We ran DFT (PBEsol) on rhombohedral Sb (space group R-3m) (remark: doubtful) and found that its average DOS within approximately ±0.4 eV of the Fermi level is 0.227 states/eV per atom. We ran SG4 on Ti2Mo2C3 (space group C2/m) (+2.25% biaxial strain in the (001) plane) and found that its average DOS within approximately ±0.2 eV of the Fermi level is 0.399 states/eV per atom, its strain energy per atom is 16.72 meV atom⁻¹ and its average in-plane stress (tensile positive) is 10.30 GPa. When ordered Mg$_{0.5}$Zn$_{0.5}$S$_{0.5}$Se$_{0.5}$ (space group R3m) (-2.4% equibiaxial strain in (10-10)) is calculated with DFT (PBEsol), the V/N is 22 Å³/atom. When Ga$_4$PtZn$_3$ (space group P4/mmm) is calculated with DFT (PBEsol), the average DOS within approximately ±0.2 eV of the Fermi level is 0.375 states/eV per atom. When ordered Mg$_{0.2}$Cd$_{0.2}$Zn$_{0.6}$Te (space group Imm2) is calculated with HSE06 hybrid DFT, the calculated E$_g$^dir is 2.159 eV. When Rb2Ca2PAs (space group No. 99) is calculated with DFT-LDA, the hole effective mass (harmonic mean over directions) is 0.930 m₀. We ran SCAN+rVV10 on VSiW (space group I4mm) and found that its V/N is 14 Å³/atom. We ran HSE06 hybrid DFT on AuBaO$_2$ (space group C2/m) and found that its V/N is 18 Å³/atom. When Bi$_2$S$_2$Te (space group C2/m) (+1.5% strain applied along the [100] axis) is calculated with HSE06+D3(BJ), the V/N is 27 Å³/atom. When AgCuMg$_2$Ba$_2$ (space group Imma) is calculated with DFT (PBEsol), the bulk modulus B is 22 GPa. When HfTiGe2O8 (space group I-4) is calculated with BEEF-vdW, the formation energy is -2.4 eV/atom. When Cs2Ta2TeSSe4 (space group No. 1) (at the lattice parameters of Cs2V2TeSSe4) is calculated with rev-vdW-DF2, the average DOS within approximately ±0.2 eV of the Fermi level is 0.275 states/eV per atom. We ran MACE-MPA-0 (machine-learned potential) on NbHfCa$_2$Sb$_4$ (space group P2/m) and found that its V/N is 27 Å³/atom. We ran r2SCAN meta-GGA on stannite Cu2ZnGeSe4 (space group I-42m) (+3.6% shear strain between [001] and [100]) (remark: without LO-TO splitting) and found that its top zone-centre optical mode is 266 cm-1. We ran AM05 on YNiIn2 (space group Cmcm) and found that its formation energy is -0.4 eV/atom. We ran DFT (PBEsol) on Ga$_2$Mn$_2$Y (space group I4/mmm) (remark: not the ground state) and found that its minimum optical phonon frequency ω$_{min}$ at the Γ point (imaginary modes negative) is 130.6 cm-1. We ran DFT (PBEsol) on SnCaN2 (space group I-42d) (remark: doubtful: the cell is unstable against strain in DFT) and found that its elastic modulus C$_{11}$ is 239.7 GPa, its elastic modulus C$_{12}$ is 69.34 GPa, its elastic modulus C$_{13}$ is 80.89 GPa, its elastic modulus C$_{33}$ is 68.40 GPa and its elastic modulus C$_{44}$ is 58.39 GPa. When iron disilicide (space group P4$_2$/mnm) (lattice parameters set to FeGe$_2$ values) is calculated with rVV10, the calculated band gap is 0.2 eV. Measurements on unstrained FeSi2 (beta (orthorhombic), Cmce) find a band gap of 0.81 eV (single crystal, 70 K, optical transmission). We ran DFT (PBEsol) on Hf2ZrAl3 (space group Cmmm) (on the lattice of Hf2ZrIn3) (remark: without LO-TO splitting) and found that its top zone-centre optical mode is 243 cm-1. We ran MACE-MPA-0 (machine-learned potential) on Zr2OS (space group P63/mmc) and found that its Hill-averaged shear modulus G$_H$ is 38.75 GPa, its Young's modulus (Voigt–Reuss–Hill average) is 108.5 GPa, its elastic modulus C$_{11}$ is 231.0 GPa, its elastic modulus C$_{12}$ is 133.5 GPa, its elastic modulus C$_{13}$ is 175.9 GPa and its elastic modulus C$_{33}$ is 193.2 GPa. We ran TM on GaNaSe$_2$ (space group I4/mcm) and found that its hole effective mass (harmonic mean over directions) is 0.620 m₀. We ran DFT (PBEsol) on zircon-type lutetium vanadate (+1.2% strain applied along the [001] axis) and found that its calculated band gap is 2.9 eV. As measured, unstrained LuVO4 (I41/amd) has a band gap of 3.8 eV (single crystal). We ran HSE06 hybrid DFT on ZnAu$_2$SiSe$_4$ (space group I-4) (remark: without LO-TO splitting) and found that its top zone-centre optical mode is 391 cm-1. When LaNiAl (space group C2/m) is calculated with DFT-LDA, the average DOS within approximately ±0.2 eV of the Fermi level is 0.523 states/eV per atom. When Na2InI3 (space group Immm) is calculated with SCAN, the formation energy is -1.2 eV/atom. We ran HSE06 hybrid DFT on K$_2$TeCl$_4$ (space group I4/mmm) and found that its calculated E$_g$^dir is 3.219 eV. When InHf$_2$N (space group R3m) is calculated with HSE06 hybrid DFT, the minimum optical phonon frequency ω$_{min}$ at the Γ point (imaginary modes negative) is 78.68 cm-1. When Zn2HgSe2Te (space group Cm) is calculated with DFT (PBEsol) (remark: doubtful: it relaxed to a cell whose proportions differ from the given one's by over 8%; without LO-TO splitting), the top zone-centre optical mode is 209 cm-1. We ran PET-MAD-S 1.6 (machine-learned potential) on Mg$_6$S$_2$Te$_3$Se (space group Cm) and found that its minimum optical phonon frequency ω$_{min}$ at the Γ point (imaginary modes negative) is 39.99 cm-1. We ran r2SCAN meta-GGA on In5Br3I2 (space group C2/m) and found that its m$_e$* is 0.28 m₀. We ran HSE06 hybrid DFT on CdMgS2 (space group P4/mmm) and found that its calculated band gap is 1.2 eV. When CdCs$_2$Se$_2$ (space group Ibam) is calculated with HSE06 hybrid DFT, the highest Γ-point phonon frequency of the simulation cell is 183.8 cm-1.